DFT results

Within Boltzmann equation in r²SCAN, orthorhombic InVO₄ is found to have a fraction of the phonon thermal conductivity carried by interband tunneling at room temperature (r2SCAN BTE) of 1.79 %, an anisotropy factor κ_lat(max)/κ_lat(min) at room temperature from the BTE with the r2SCAN meta-GGA of 1.61, a 300 K lattice thermal conductivity (LTC) in the lowest-κ direction from r2SCAN Boltzmann transport calculations of 9.27 W/(m·K), a mean relative phonon linewidth at room temperature (BTE, r2SCAN) of 1.53 % and a mean phonon thermal conductivity at room temperature calculated with the r2SCAN functional of 11.9 W/(m·K).
Within the RPA on the volume (on PBEsol's orbitals), NaGaTe2 (I4/mcm) is found to have an equilibrium volume V_0 within the random phase approximation (RPA) of 28.11 Å^3/atom.
Within linear response in r²SCAN, Hf₄ZrN₅ (I4/m, No. 87) is found to have an electron-phonon coupling strength of 0.85.
As measured, SrTiN2 (P4/nmm) has a band gap of 1.63 eV (polycrystal, optical absorption edge). Within DD-r²SCANH with spin-orbit coupling, SrTiN₂ (P4/nmm, No. 129) is found to have a computed energy gap of 2.07 eV.
In the lab, Sc6WO12 (R-3) shows a volume of 11.66 Å³/atom (diffraction). Within r2SCAN meta-GGA, Sc₆WO₁₂ (R3̄, No. 148) is found to have a volume per atom of 11.3 Å^3/atom.
SnSb₂Te₃ (P3̄m1, No. 164) was studied in r2SCAN meta-GGA, where its net magnetic moment μ equals 0.00 μB/atom.
Ca₃Pt₄Al₇ (C2/m, No. 12) was studied in r2SCAN meta-GGA, where its net magnetic moment μ equals 0.00 μB/atom.
Ga₄SnSb₂Te (I4̄, No. 82) was studied in r2SCAN meta-GGA, where its computed smallest direct gap equals 0.30 eV.
Within DFT (PBEsol), Ti₄ZnBi₂ (I4/mcm, No. 140) is found to have a bulk elastic modulus of 92 GPa.
Al₂Te₂Se (Imm2, No. 44) was studied in r²SCAN+rVV10, where its computed energy gap equals 2.24 eV.
Within r2SCAN meta-GGA, a Sc₂O(101̄1) slab (P3̄m1, No. 164) is found to have a surface formation energy of 1.38 J m⁻².
SrLaMnSbO₆ (Pc, No. 7) was studied in r2SCAN meta-GGA, where its bulk elastic modulus equals 144 GPa.
Li₆Sr₅ (Cmmm, No. 65) was studied in r²SCAN, from the optical spectrum, where its plasma frequency of the Drude term equals 3.85 eV.
NdScO3 (Pnma) was studied in a fit to the RPA's screening (on r²SCAN's bands), where its range-separation parameter equals 1.42 Å⁻¹.
Within r²SCAN+rVV10, La₃Ni₄ (Cmcm, No. 63) is found to have a volume per atom of 19.7 Å^3/atom.
Within HSE06 hybrid DFT, SrZnAsF (P4/nmm, No. 129) is found to have a computed energy gap of 1.51 eV.
Mg₂VN₃ (Cmc2₁, No. 36) was studied in r²SCAN+rVV10, where its r2SCAN-BTE κ_l ∥ a at room temperature equals 30.82 W/(m·K), its lattice thermal conductivity along the b axis at room temperature (BTE, r2SCAN) equals 36.67 W/(m·K), its lattice thermal conductivity along the c axis at room temperature (BTE, r2SCAN) equals 38.06 W/(m·K), its phonon mean-free-path at a normalised accumulated thermal conductivity of 0.5 at room temperature (Peierls–Boltzmann equation, r²SCAN) equals 86.8 nm, its isotopically pure average lattice thermal conductivity at room temperature (r2SCAN, BTE) equals 36.16 W/(m·K) and its 4-phonon to total scattering rate ratio for heat-carrying modes (phonon BTE, r2SCAN, 300 K) equals 3.2 %.
Within r2SCAN meta-GGA, the (10-10) surface of DyFe2Al (P-3m1) is found to have a work function of 3.37 eV.
In the lab, SrCaPb (Pnma) shows a volume of 35.84 Å³/atom (diffraction). Within r2SCAN meta-GGA, SrCaPb (Pnma, No. 62) is found to have a volume per atom of 35.7 Å^3/atom.
HfTe (P4/nmm, No. 129) was studied in Ziman's formula (on r²SCAN's electron-phonon coupling, with PBEsol's spin-orbit correction), where its phonon-limited TCR at room temperature (r2SCAN, including any SOC correction) equals 0.346 % per K.
Within r2SCAN meta-GGA, the (101) surface of Y5BS4 (C2/m) is found to have a surface formation energy of 0.85 J m⁻².
CaMg₄Ir (Cmcm, No. 63) was studied in r2SCAN meta-GGA, where its energy width of the hyperbolic regime equals 0.00 eV, its C*_ab equals 5, its CIELAB lightness equals 86, its a* equals 2, its b* component in CIE L*a*b* color space equals 4 and its minimum plasma frequency over polarization directions equals 3.64 eV.
Within r2SCAN meta-GGA, Ti2MoGe2 (P4/mbm) is found to have a ρ of 7.19 g/cm³, a decomposition energy ΔE_d (compound minus competing phases) of -17 meV atom⁻¹, a crystal binding energy relative to isolated atoms of 5.14 eV/atom and a density of states at the Fermi level of 0.32 per eV per atom.
I-Cu₂MoS₄ (I4̄2m, No. 121) was studied in r²SCAN+rVV10, where its formation energy equals -0.52 eV/atom.
Within r²SCAN+rVV10, a Mg₃ZnTe₄(110) slab (P4̄3m, No. 215) is found to have an ionisation potential from a semi-local functional of 5.95 eV and a semilocal EA of 3.55 eV.
Sr₃GaGe₃ (Imm2, No. 44) was studied in r2SCAN meta-GGA, where its bulk elastic modulus equals 45 GPa.
Within r²SCAN+rVV10, Cd3TeS2 (Fdd2) is found to have a ρ of 5.25 g/cm³, a decomposition energy ΔE_d (compound minus competing phases) of 23 meV atom⁻¹ and a crystal binding energy relative to isolated atoms of 2.78 eV/atom.
Within r2SCAN meta-GGA, ScIr3B (Pm-3m) is found to have a ρ of 15.05 g/cm³, a crystal binding energy relative to isolated atoms of 7.02 eV/atom and a density of states at the Fermi level of 0.42 per eV per atom.
VMnCoGa (F4̄3m, No. 216) (without spin polarization) was studied in r2SCAN meta-GGA, where its computed energy gap equals 0.15 eV.
Within r2SCAN meta-GGA, Mg₂TiO₄ (P4₁22, No. 91) is found to have a r2SCAN-BTE κ_l ∥ a at room temperature of 12.63 W/(m·K), a lattice thermal conductivity along the b axis at room temperature (BTE, r2SCAN) of 12.63 W/(m·K), a lattice thermal conductivity along the c axis at room temperature (BTE, r2SCAN) of 12.71 W/(m·K), a phonon mean-free-path at a normalised accumulated thermal conductivity of 0.5 at room temperature (Peierls–Boltzmann equation, r²SCAN) of 100.9 nm, an isotopically pure average lattice thermal conductivity at room temperature (r2SCAN, BTE) of 12.76 W/(m·K) and a 4-phonon to total scattering rate ratio for heat-carrying modes (phonon BTE, r2SCAN, 300 K) of 3.2 %.
Ca₃Ga₄ (Immm, No. 71) was studied in phonons alone in r²SCAN, at 300 K, where its r2SCAN electron mean free path at room temperature, including any spin-orbit correction equals 4.6 nm and its r2SCAN electron-phonon resistivity at room temperature, SOC-corrected where applicable equals 47.22 μΩ·cm.
a TiMoN₂(111) slab (Pmmn, No. 59) was studied in r2SCAN meta-GGA, where its surface formation energy equals 2.23 J m⁻².